According to PBE, the (10-10) surface plane of hexagonal-diamond germanium (P63/mmc) (slab thickness 3.5 Å, H-passivated) has a calculated direct band gap of 1.585 eV. At the PBEsol+D3(BJ) level, a 2D form of GaInSe2 (P-3m1) (3-layer slab) shows a calculated direct band gap of 0.852 eV. At the PBE level, the (001) surface plane of ZnMg4O5 (Immm) (22.6 Å slab) shows a calculated direct band gap of 1.825 eV. At the HSE06@PBE level, alpha-GeTe (R3m) shows a calculated direct band gap of 0.762 eV. According to rev-vdW-DF2, a sheet of HSnPO3 (Cc) (2 layers) has a calculated direct band gap of 3.955 eV. At the HSE03 level, the (11-20) surface plane of ZnCdSeTe (P3m1) (8.7 Å slab) shows a calculated direct band gap of 2.124 eV. According to PBEsol, a (110) slab of InN (indium(III) nitride) (film thickness ~11 Å) has a calculated direct band gap of 0.473 eV. When bulk PbTe (rocksalt, Fm-3m) is measured, the smallest direct gap is 0.32 eV (300 K, direct). At the HSE06 level, the (001) surface plane of rocksalt lead(II) telluride (Fm-3m) (12.9 Å slab) shows a calculated direct band gap of 1.498 eV. As measured, bulk As2Se3 (phase not stated) has a smallest direct gap of 2.2 eV (single crystal, optical absorption and photoconduction). According to r²SCAN+D4, a 2D form of As2Se3 (arsenic selenide) (C2/m) (2-layer slab) has a calculated direct band gap of 0.962 eV. Experiment gives bulk ZnS (zincblende, F-43m) a band gap of 3.68 eV (300 K). At the HSE06@PBE level, the (001) surface plane of ZnS (zinc sulphide) (P42/mnm) (3.8 Å slab) shows a calculated direct band gap of 4.456 eV. In experiments on bulk GaSb (sphalerite, F-43m), the band gap is 0.72 eV. At the PBE+D3(BJ) level, the (110) surface plane of GaSb (gallium antimonide) (11.0 Å slab) shows a calculated direct band gap of 0.626 eV. At the PBE0+D3(BJ)-ATM level, a sheet of Cu2SO4 (Fddd) (1 layer) shows a calculated direct band gap of 4.888 eV. According to PBE, the (010) surface of MgCd3S2Se2 (Cm) (10.5 Å film) has a calculated direct band gap of 1.764 eV. At the PBE0@PBE level, a 2D form of MoSSe (P-3m1) (2-layer slab) shows a calculated direct band gap of 2.232 eV. Experimentally, bulk ZrTiO4 (alloy, Pbcn) has a band gap of 3.65 eV (diffuse reflectance at room temperature). According to HSEsol, the (100) surface plane of ZrTiO4 (zirconium titanate) (I-4m2) (3.9 Å slab) has a calculated direct band gap of 5.497 eV. According to HSE06@PBE, NaO3Cl (P21/m) has a calculated direct band gap of 6.862 eV. At the HSE06@PBE level, ZnHgS2 (R3m) shows a calculated direct band gap of 1.405 eV. At the HSE06@PBE level, the (110) surface of Ca3BN3 (P4/mmm) (12.6 Å film) shows a calculated direct band gap of 1.738 eV. As measured, GaTe0.5Se0.5 (alloy, monoclinic, C2/m) has a band gap of 1.8 eV (nanostructure, photoluminescence). According to PBE0@PBE, a 2D form of Ga2TeSe (R3m) (2-layer slab) has a calculated direct band gap of 2.246 eV. At the PBE level, a (110) film of Ca2SrPBi (about 9 Å thick (on the ordered crystal's own axes)) shows a calculated direct band gap of 0.653 eV. At the HSE06 level, the (100) surface plane of Al5PAs4 (I-4m2) (8.0 Å slab) shows a calculated direct band gap of 2.327 eV. When NaBiS2 (alloy, Fm-3m) is measured, the band gap is 1.4 eV (nanostructure, optical absorption). According to revPBE+D3(BJ), the (11-20) surface plane of NaBiS2 (sodium bismuth sulfide) (R-3m) (4.1 Å slab) has a calculated direct band gap of 2.585 eV. At the PBEsol level, the (010) surface plane of TlAgSe (Pnma) (4.6 Å slab) shows a calculated direct band gap of 0.628 eV. At the PBE0@PBE level, a 2D form of GaInS2 (R3m) (3-layer slab) shows a calculated direct band gap of 2.499 eV.